Ni₃Zr₃Sb₄ (I-43d), neutral nickel antisite on the zirconium site, 40-atom cell
functional: PBEsol
average outward breathing displacement of the defect's nearest neighbours: 0.004 Å
greatest distance moved by any host atom: 0.275 Å

ordered Ga₁.₅Al₀.₅NP (Cm)
functional: PBE
m_e*: 0.14 mₑ

thortveitite (Sc₂Si₂O₇) (C2/m)
functional: PBEsol
lattice parameter a: 6.486 Å
b-axis lattice constant: 8.502 Å
c: 4.703 Å
observed: a = 6.503, b = 8.498, c = 4.682 Å (structure refinement, on the paper's own axes)

Sn₂TiSe₆ (P-3m1), substitutional bismuth impurity at the tin site, 1 in 8
functional: PBE+D3(BJ)
remark: doubtful
c: 17.81 Å

ordered KBr₀.₅Cl₀.₅ (P4/mmm), neutral missing bromine atom, 32-atom cell
functional: PBEsol
total magnetic moment per cell: 1 Bohr magnetons
largest local spin magnetic moment μ_spin: 0.017 Bohr magnetons

4H-ZnS (P63mc), under -1.5% of biaxial strain in the (0001) plane
functional: PBEsol
lattice parameter a: 3.730 Å
c: 12.52 Å
observed: unstrained ZnS (4H, P63mc): a = 3.814, c = 12.46 Å

Si₂N₂O(010) surface (Cmc2₁), 5.5 Å film
functional: HSE06@PBE
theoretical lowest direct band-gap energy E_dir: 4.241 eV

TiGeSi(010) surface (Fdd2), 10.8 Å film
functional: vdW-DF-cx
remark: doubtful: it includes the strain energy of another functional's geometry
γ_surf: 2.10 J m-2

hexagonal diamond Sn(0001) surface (P6₃/mmc), 11.6 Å film, hydrogen-capped
functional: r2SCAN+D3(BJ)
CBM depth below vacuum: 4.62 eV

ordered Sn₀.₇₅Ge₀.₂₅O₂ (Cmmm), substitutional vanadium impurity at the tin site (site 1 of 2), 1 in 6
functional: r2SCAN
lattice parameter a: 6.555 Å
b-axis lattice constant: 6.568 Å
c: 6.205 Å
mean dopant-site bond length (CN = 6): 1.957 Å
per-atom volume change ΔV/V_0: -2.457 %

GaTi₂ (P6₃/mmc), substitutional indium impurity at the gallium site, 1 in 12
functional: PET-OMat-S (machine-learned potential)
substitutional energy: 1.01 eV

ordered BiI₀.₇₅Br₀.₂₅ (Cm)
functional: r2SCAN
remark: doubtful: it includes the strain energy of another functional's geometry
ΔH_f: -0.50 eV per atom